At the r2SCAN+D4 level, the (100) face of ferruccite (NaBF₄) (10.2 Å thin film) (remark: doubtful: it includes the strain energy of another functional's geometry) shows a surface energy per unit area of 0.2 J m-2.
According to r2SCAN, bismuth substituting for calcium (Bi(Ca)) in orthorhombic CaVO₃ in Pnma (1 in every 8 substituted) has a substitution energy of 4.7 eV.
According to r2SCAN, a neutral Ta vacancy (site 2 of 2) in ZrTa3C4 in I4/mmm (32-atom cell) has a mean outward displacement of first-shell atoms from the defect site of 0.085 angstrom and a largest host-atom relaxation distance of 0.122 angstrom.
According to r2SCAN+D3(BJ), an isolated sheet of 12H-CdI₂ in P-3m1 (3-layer stack) has a cleavage energy Ecl of 0.2 J m-2.
According to HSE06, neutral antisite gold on the sulfur sublattice (AuS) in Mn₂AuS₄ in Fd-3m (28-atom simulation cell, with respect to the elemental phases) (remark: doubtful: it includes the strain energy of another functional's geometry) has an E_f of 1.6 eV.
According to PBEsol, CaPd₂Sn in Pna2₁ has an electronic DOS in a window of about ±0.4 eV centered on the Fermi energy of 0.467 states/eV per atom.
At the HISS+SOC level, the (010) face of BiIn₃S₆ in P2₁/m (3.9 Å thin film) shows a calculated E_gap of 2.7 eV.
Measurements on LaI3 (Cmcm) find a formation enthalpy of -700 kJ/mol, or -1.81 eV/atom (orthorhombic). At the r2SCAN+D4 level, LaI₃ in Cmcm shows a formation enthalpy of -2.0 eV/atom.
According to r2SCAN, the (10-10) face of Ca₄Pt₃Ag in R-3m (7.1 Å thin film) has an electronic DOS in a window of about ±0.2 eV centered on the Fermi energy of 0.290 states/eV per atom.
According to LDA, the (100) face of CoAl₃ in P4₂/mnm (9.3 Å thin film) has an E_vac − EF of 4.4 eV.
According to HSE06+D3(BJ), MoWVSnS8 in Cm has a calculated E_gap of 0.0 eV.
According to HSE06+D3(BJ), S substituting for Sb in SbAs3Te6 in P21/m (1 in 4) (remark: doubtful: it includes the strain energy of another functional's geometry) has a substitution energy of 1.4 eV.
According to PBEsol, lead substituting for cadmium (PbCd) in CdSe in Fm-3m (1 in every 16 substituted) has a substitution energy of -0.3 eV.
At the PBEsol level, MgIrGe in P4/nmm shows an elastic modulus C33 of 194.2 GPa, an elastic modulus C44 of 24.90 GPa, a ν (Hill average) of 0.320, a longitudinal sound velocity vl (polycrystalline) of 4.385 km s⁻¹, a polycrystalline shear wave velocity of 2.258 km s⁻¹ and a Debye characteristic temperature from elastic data of 292.7 K.
Experimentally, Ni2CuAl (alloy, Pm-3m) has a formation enthalpy of -155.6 kJ/mol (high-temperature direct reaction calorimetry). According to r2SCAN+rVV10, Ni2CuAl in I4/mmm has a formation enthalpy of -0.4 eV/atom.
According to PBEsol, the (100) face of MgCdSSe in Pmn2₁ (6.2 Å thin film) has a surface energy per unit area of 0.5 J m-2.